First-principles data

[MACE-MPA-0 (machine-learned potential)] indium(III) antimonide, -1% [110] uniaxial strain: volume = 36.0 Å³ per atom [measured: unstrained InSb (F-43m): volume = 33.98 Å³/atom (diffraction)]
[rVV10] WCr₃O₁₂ (Pm, no. 6): volume = 12.2 Å³ per atom
[MACE-MPA-0 (machine-learned potential)] Cu₂In₅ (I4/mmm, no. 139), at p = 8 GPa: volume = 19.5 Å³ per atom
[PBE+D3(BJ)] In₂BSb₃ (Imm2, no. 44), -2.4% [001] uniaxial strain: volume = 28.3 Å³ per atom
[SevenNet-0 (machine-learned potential)] Ga2AlNP2 (Imm2), at 5 GPa: volume = 16.4 Å³ per atom
[PET-OMat-S (machine-learned potential)] Ga₄AlAs₅ (I4̄, no. 82), ε_biax = -1.6% in the (001) plane: volume = 23.3 Å³ per atom
[EAM (force field)] CoPt₂Cu (I4̄m2, no. 119): volume = 12.8 Å³ per atom
[PBE+U] CaCr2Si2O8 (P-3c1): volume = 14.1 Å³ per atom